{"compound": "monoclinic LaSbO4", "space_group": "#13", "method": "r2SCAN", "shear modulus [GPa]": 62, "Young's modulus [GPa]": 160}
{"compound": "pseudobrookite-type MgTi2O5", "method": "r2SCAN+U", "shear modulus [GPa]": 80, "Young's modulus [GPa]": 208, "experimental value": "Young's modulus = 241 GPa (polycrystal)"}
{"compound": "trigonal EuSi2", "space_group": "#164", "method": "r2SCAN", "shear modulus [GPa]": 39, "Young's modulus [GPa]": 97}
{"compound": "CuAlSnS4", "space_group": "I-4", "method": "r2SCAN", "shear modulus [GPa]": 26, "Young's modulus [GPa]": 66}
{"compound": "YBC", "space_group": "Cmcm", "method": "r2SCAN", "shear modulus [GPa]": 79, "Young's modulus [GPa]": 196}
{"compound": "tetragonal Ti2Bi", "space_group": "#139", "system": "NSP calculation", "method": "r2SCAN", "shear modulus [GPa]": 29, "Young's modulus [GPa]": 78}
{"compound": "rhombohedral WMoReC3", "space_group": "#146", "method": "PBE", "shear modulus [GPa]": 279, "Young's modulus [GPa]": 674}
{"compound": "orthorhombic Mn16O31", "space_group": "#42", "method": "r2SCAN+U", "shear modulus [GPa]": 113, "Young's modulus [GPa]": 290}